Simulation summary

Within HSE06, CeZnIn (P6₃/mmc) is found to have a calculated band gap of 0.00 eV. AuInS₂ (P4₂/m) ((001)-plane biaxial strain: -0.5%) was studied in LDA, where its calculated band gap equals 2.53 eV. Pb₂CdSnTe₄ (Imma) (Imma ordered phase, 62% dissimilar pairs) was studied in HSE06, where its calculated band gap equals 0.00 eV. Within r2SCAN0, ordered Cd₀.₅Zn₀.₅S₀.₅Se₀.₅ (P6₃mc) ((101̄0)-plane biaxial strain: -2%) is found to have a calculated band gap of 3.19 eV. Measurements on Cd0.5Zn0.5S0.5Se0.5 (wurtzite, P63mc) find a band gap of 2.43 eV (film, 300 K, optical transmission). ZrTiVS6 (Cm) (on the lattice of ZrTiVSe6) was studied in r2SCAN+D3(BJ), where its calculated band gap equals 0.31 eV. Al₃AsS₃ (Cm) was studied in HSE06, where its calculated band gap equals 2.38 eV. Zr₃NbC₂N₂ (R3̄m) was studied in r²SCAN, where its calculated band gap equals 0.00 eV. Within LDA, Hf₂TiSe₆ (C2/m) (+1% [010] uniaxial strain) is found to have a calculated band gap of 0.00 eV. Cu3Ag2Sn (Amm2) was studied in BEEF-vdW, where its calculated band gap equals 0.00 eV. Within HSE06, MnFe₄Ni₃ (C2) is found to have a calculated band gap of 0.00 eV. SrAg₂SeTe (P3m1) ((101̄0)-plane biaxial strain: -1.5%) was studied in rev-vdW-DF2, where its calculated band gap equals 0.19 eV. Within optPBE-vdW, PtCd₈ (I4/mmm) is found to have a calculated band gap of 0.00 eV. Hg₂Mg₅S₄Se₃ (R3m) ((112̄0)-plane biaxial strain: +3%) was studied in GGA-PBEsol (remark: doubtful: the gap is so narrow that the bands may be crossed or inverted), where its calculated band gap equals 0.11 eV. AgCu₂Al (Pm) (+1.2% [010] uniaxial strain) was studied in GGA-PBEsol, where its calculated band gap equals 0.00 eV. Zr₃Pb₃C₄Ge₂ (Pmm2) was studied in HSE06, where its calculated band gap equals 0.00 eV. Nb₃Cr₃C₂N₄ (P3m1) was studied in HSE06, where its calculated band gap equals 0.00 eV. Within HSE12s, TiV₂W (Immm) ((100)-plane biaxial strain: -1%) is found to have a calculated band gap of 0.00 eV. PbZn3S3Te (R3m) was studied in PBEsol+D3, where its calculated band gap equals 0.27 eV. Within evGW@r2SCAN, AlSH (P1) (same cell size and shape as GaSH) is found to have a calculated band gap of 3.92 eV. Within HSE12, AgAl₃In₂Se₈ (P4̄) is found to have a calculated band gap of 1.99 eV. Within HISS+SOC, TiNb (Pmmn) is found to have a calculated band gap of 0.00 eV. CaScSb₂ (I4/mmm) was studied in LDA, where its calculated band gap equals 0.00 eV. Within HSE06, Sn₃Se₄ (C2/m) is found to have a calculated band gap of 0.00 eV. NbMo₃S₈ (Imm2) was studied in r2SCAN+D3(BJ)-ATM, where its calculated band gap equals 0.00 eV. TlNiF₃ (Pm3̄m) (same cell size and shape as TlPdF₃) was studied in TM, where its calculated band gap equals 1.41 eV. RuIrNi₄Si₆ (Pmm2) was studied in HISS+SOC, where its calculated band gap equals 0.00 eV. ordered Sn₀.₅Ge₀.₅InP₂ (Fmm2) was studied in WC, where its calculated band gap equals 0.00 eV. Within HSE06, ordered Mg₀.₁₂₅Cd₀.₅Zn₀.₃₇₅S (P3m1) is found to have a calculated band gap of 2.39 eV. Within PBEsol+DMFT, Ta₇Pd (Pm3̄) is found to have a calculated band gap of 0.00 eV. Within r²SCAN, HfAuNi4 (F-43m) is found to have a calculated band gap of 0.00 eV. Cs₂TlPO₄ (Imm2) was studied in RS-DDH, where its calculated band gap equals 5.95 eV. AgCuAu₃Sn₃ (P3m1) ((101̄0)-plane biaxial strain: +1.5%) was studied in vdW-DF2, where its calculated band gap equals 0.00 eV.